First-principles data

formula & space group & case & method & remark & calculated E$_{gap}$ [eV] & experimental value \\
\hline
C$_{10}$H$_{16}$N$_2$O$_3$Se$_4$ & C2/c, no. 15 & - & HSE06+D3(BJ) & - & 3.4 & - \\
C$_{10}$H$_{10}$Cl$_2$CdN$_6$O$_2$ & P$\bar{1}$, no. 2 & ε$_{biax}$ = +1.2% in the (001) plane & DFT-LDA & - & 2.4 & - \\
Sc$_2$Co$_3$In intermetallic & P6$_3$/mmc, no. 194 & - & HSE06 hybrid DFT & - & 0.0 & - \\
C$_2$Cl$_3$N & Cmc2$_1$, no. 36 & at p = 3 GPa & DFT-LDA & - & 3.9 & - \\
lead zirconium oxide Pb$_2$Zr$_3$O$_8$ & C2/m, no. 12 & ε$_{biax}$ = +1.5% in the (010) plane & HSE06 hybrid DFT & - & 4.6 & - \\
NiWAs2 & P63/mmc & - & HSE06 hybrid DFT & - & 0.0 & - \\
CsRbK$_2$Ca$_4$P$_4$ & I4mm, no. 107 & - & SCAN0 & - & 3.1 & - \\
LiAgAlInS4 & I-4 & +2.25% shear strain between [001] and [100] & evGW0@r²SCAN & - & 3.4 & - \\
Ti$_2$FePdBi$_2$ intermetallic & I$\bar{4}$2d, no. 122 & at p = 2.5 GPa & HSE06 hybrid DFT & - & 1.0 & - \\
scandium lithium silver telluride Sc$_2$LiAgTe$_4$ & Ima2, no. 46 & - & r²SCANh & - & 1.1 & - \\
CdTl$_4$P$_4$Se & R3m, no. 160 & +2.4% [1$\bar{1}$00] uniaxial strain & BEEF-vdW & - & 0.0 & - \\
1T-HfSe2 & P-3m1 & +4.5% uniaxial strain along [1-100] & B1WC & - & 1.2 & unstrained HfSe2 (CdI2 type, P-3m1): band gap = 1.13 eV (indirect, optical absorption) \\
lanthanum aluminum oxide La$_2$AlO$_2$ & I4/mmm, no. 139 & using the La$_2$InO$_2$ cell parameters & HSE06 hybrid DFT & - & 0.0 & - \\
Nb$_6$MoCo$_5$ intermetallic & Immm, no. 71 & - & mTASK & - & 0.0 & - \\
niobium tin sulfide NbSnS$_4$ & Pmmn, no. 59 & - & r2SCAN meta-GGA & - & 0.0 & - \\
pyrite-type SnO2 & Pa-3 & - & HSE12s & - & 3.0 & SnO2 (rutile, P42/mnm): band gap = 3.8 eV (powder, UV-vis-NIR diffuse reflectance) \\
Hf$_2$ZrNi$_4$Ge$_2$Si$_2$ & Immm, no. 71 & - & GGA-PBEsol & - & 0.0 & - \\
C6Br6 & P21/c & -1.5% biaxial strain in the (100) plane & N12 & - & 2.5 & - \\
HfZrNi$_2$Au$_2$Al$_2$ & P3m1, no. 156 & - & r2SCAN meta-GGA & - & 0.0 & - \\
ZrRuFePb intermetallic & F$\bar{4}$3m, no. 216 & - & vdW-DF-C09 & - & 0.0 & - \\
Ga$_4$GeO$_4$ & Cmc2$_1$, no. 36 & using the Al$_4$GeO$_4$ cell parameters & HSE06 hybrid DFT & - & 3.3 & - \\
B$_4$SbAsP$_2$ & Pm, no. 6 & - & M06-2X & - & 3.2 & - \\
PtSCl2 & P-1 & +1.2% biaxial strain in the (100) plane & rev-vdW-DF2 & - & 1.6 & - \\
CuAlSSe & Pc, no. 7 & P1-ordered, unlike-pair fraction 50% & mBJ & - & 2.2 & - \\
Ag3SnTe4 & Pmn21 & - & HSE06 hybrid DFT & - & 0.0 & - \\
thallium zinc sulfide Tl$_2$ZnS$_2$ & Ibam, no. 72 & - & revTPSS & - & 1.1 & - \\
wurtzite CdO & - & ε = +2% along [11$\bar{2}$0], all other strain components zero & HSE06 hybrid DFT & - & 1.1 & unstrained CdO (Fm-3m): optical gap = 2.3 eV (direct) \\
TaWCo$_6$ intermetallic & Pmm2, no. 25 & ε$_{biax}$ = +2% in the (001) plane & r2SCAN meta-GGA & - & 0.0 & - \\
IrCo$_3$ intermetallic & Pm$\bar{3}$m, no. 221 & - & GGA-PBEsol & - & 0.0 & - \\
C2H7ClN4O4Te & P-1 & - & HSE06+D3 & - & 3.3 & - \\
Bi2Sb2Se3Te3 & R3m & R3m order with 0% unlike pairs & rev-vdW-DF2 & doubtful: the gap is so narrow that the bands may be crossed or inverted & 0.0 & - \\
Pb$_4$Cd$_2$Te$_5$Se & C2/m, no. 12 & - & HSE06 hybrid DFT & - & 0.4 & - \\